Calculated properties

formula & symmetry & case & functional & result & expt. \\
\hline
Ga$_2$Al$_6$N$_4$Sb$_3$As & Cm, #8 & - & DFT-r2SCAN & lattice parameter along the a axis 12.96 Å; b-axis lattice constant 8.222 Å; c 6.267 Å; ρ 4.522 g/cm3; average nearest-neighbour interatomic distance 2.139 Å; conventional unit-cell parameter β 118.7 degrees & - \\
Ag$_7$Al & Pmmm, #47 & - & DFT-HSE06 & electronic DOS in a window of about ±0.2 eV centered on the Fermi energy 0.227 states/eV per atom & - \\
SrSnO$_3$ (strontium tin oxide) & R$\bar{3}$, #148 & - & DFT-HSE06 & computed electronic band gap 4.54 eV & SrSnO3 (perovskite, Pnma): optical gap 4.06 eV \\
La3YLu2O9 & P3m1 & -2% biaxial strain in the (10-10) plane & DFT-PBEsol & computed direct gap E$_g$,dir 3.721 eV & - \\
Cs$_3$AuGe$_4$ & Pmmn, #59 & - & LAK & average volume per atom 38.3 Å3/atom & volume 35.69 Å³/atom (diffraction) \\
C$_6$H$_8$N$_{10}$O$_{10}$ & P$\bar{1}$, #2 & +1% biaxial strain in the (001) plane, other dimensions held & DD-PBE0 & computed direct gap E$_g$,dir 5.183 eV & - \\
KRhSe$_2$ & R$\bar{3}$m, #166 & -1% uniaxial strain along [0001] & mBJ & direction-averaged hole mass m$_h$ (harmonic mean) 1.415 m₀ & - \\
Ca$_2$ZrS$_2$Se$_2$ & I4/mmm, #139 & - & PET-MAD-S 1.6 (machine-learned potential) & average volume per atom 25.9 Å3/atom & - \\